[DFT-HSE06] Bi2(TeO3)2IBr (P2_1/c): cell volume per atom = 21.8 A^3/atom
[DFT-r2SCAN] TlBO2 (R-3c): cell volume per atom = 15.7 A^3/atom [observed: TlBO2 (P41): volume = 15.91 Å³/atom (diffraction)]
[r²SCAN+rVV10] Pt2Ga2Al (P-3m1): cell volume per atom = 16.0 A^3/atom
[DFT-r2SCAN] Li4WO5 (I4): cell volume per atom = 8.8 A^3/atom
[DFT-r2SCAN] Ba4AgTa3O12 (R-3m): cell volume per atom = 14.7 A^3/atom
[DFT-r2SCAN] La17ScRuZn17Si18 (Cm): cell volume per atom = 22.4 A^3/atom
[r²SCAN+rVV10] MoFeSi (Pnma): cell volume per atom = 13.0 A^3/atom
[DFT-r2SCAN] L12 TiIr3: cell volume per atom = 14.3 A^3/atom [observed: volume = 14.21 Å³/atom (diffraction)]
[DFT-r2SCAN] Ti5O9 (Cm): cell volume per atom = 11.3 A^3/atom [observed: Ti5O9 (P-1): volume = 10.61 Å³/atom (diffraction)]
[r²SCAN+rVV10] InTe (P6_3/mmc): cell volume per atom = 35.9 A^3/atom [observed: InTe (Fm-3m): volume = 29.22 Å³/atom (diffraction)]
[DFT-HSE06] Ca7Cu8NiO16 (Pmm2): cell volume per atom = 11.7 A^3/atom
[DFT-r2SCAN] MnFe3Co4 (R-3m): cell volume per atom = 11.7 A^3/atom